First-principles data

MgSc2HfO6 (space group P-6m2, No. 187) / HSE06 / computed smallest direct gap: 2.215 eV
Cu2ZnGeS4 (space group Ama2, No. 40), -3% biaxial strain in (001), no Poisson relaxation / HSE06 / computed smallest direct gap: 1.873 eV / median energy of optical transitions: 7.027 eV / strain energy per atom: 19.92 meV per atom / average in-plane stress (tensile positive): -5.244 GPa [expt.: unstrained Cu2ZnGeS4 (Pmn21): smallest direct gap 2.38 eV (300 K, electrolyte electroreflectance)]
PbLaAlS4 (space group P21/m, No. 11), in the BaLaAlS4 lattice / r2SCAN / computed smallest direct gap: 2.732 eV
Zn3InAlSe6 (space group R3, No. 146), +1.5% equibiaxial strain in (0001) / HSE06 / computed smallest direct gap: 2.239 eV / median energy of optical transitions: 6.424 eV / strain energy per atom: 2.854 meV per atom / average in-plane stress (tensile positive): 1.260 GPa
MgHg2Se3 (space group Cc, No. 9) / HSE06 / computed smallest direct gap: 1.052 eV / direction-averaged hole mass m_h (harmonic mean): 0.241 m_e
Ba2SrSn2O7 (space group I4/mmm, No. 139), at 15 gigapascals / MS-PBEl / computed smallest direct gap: 3.923 eV
Li2PbO3 (space group Cmc21, No. 36) / HSE06@PBE / computed smallest direct gap: 2.531 eV
K4Ag3AuZr2S8 (space group C2, No. 5), under uniaxial strain of -0.8% in the [001] direction / PBEsol / computed smallest direct gap: 1.582 eV
CuNCO (space group P21/m, No. 11), +1.5% biaxial strain in (001), no Poisson relaxation / TPSSh / computed smallest direct gap: 4.116 eV
HfO2 (space group Pbca, No. 61) / DD-r2SCANH / computed smallest direct gap: 6.914 eV [expt.: HfO2 (phase not stated): smallest direct gap 5.9 eV]
SnSSe (space group Ima2, No. 46) / rVV10 / computed smallest direct gap: 1.357 eV
W3MoO12 (space group I4mm, No. 107), +2% biaxial strain in (110), no Poisson relaxation / HSE06 / computed smallest direct gap: 1.431 eV / strain energy per atom: 9.644 meV per atom / average in-plane stress (tensile positive): 5.655 GPa
SnGeSeTe (space group R3m, No. 160), under uniaxial strain of +1% in the [0001] direction / HSE06 / computed smallest direct gap: 0.598 eV
Ge2H12B2N2 (space group P21/c, No. 14) / rVV10 / computed smallest direct gap: 3.830 eV
C5H4N2O3Se2 (space group P-1, No. 2) / r2SCAN+D3(BJ) / computed smallest direct gap: 2.489 eV
InGaO3 (space group P61) / HSEsol / computed smallest direct gap: 3.553 eV [expt.: InGaO3 (β-Ga2O3 type, C2/m): band gap 3.3 eV (approximate)]
Cd6S2SeTe3 (space group Cm, No. 8), -2% equibiaxial strain in (001) / HSEsol / computed smallest direct gap: 1.061 eV
BaCaTi2O6 (space group Amm2), +1.5% biaxial strain in the (010) plane / PBEsol / computed smallest direct gap: 2.451 eV
BeZn3Te3S (space group R3m, No. 160) / HSE06 / computed smallest direct gap: 2.298 eV / direction-averaged hole mass m_h (harmonic mean): 0.343 m_e
ZrO2 (space group Pnma, No. 62), in the TiO2 lattice / HSE06 / computed smallest direct gap: 6.375 eV [expt.: unstrained ZrO2 (monoclinic, P21/c): smallest direct gap 5.3 eV (electron energy loss spectroscopy)]
CuAgGa4As2Te4 (space group C222, No. 21), at 8 gigapascals / HSEsol / computed smallest direct gap: 1.202 eV
HfZr2S2Se4 (space group P3m1, No. 156) / HSE06+D3(BJ) / computed smallest direct gap: 1.758 eV
BaSrO4 (space group C2/m, No. 12), at 4 gigapascals / evGW@r2SCAN / computed smallest direct gap: 5.413 eV / median energy of optical transitions: 12.99 eV
MgGeN2 (space group Cm, No. 8) / DD-r2SCANH / computed smallest direct gap: 3.335 eV [expt.: MgGeN2 (Pna21): band gap 4.28 eV (film, optical transmittance)]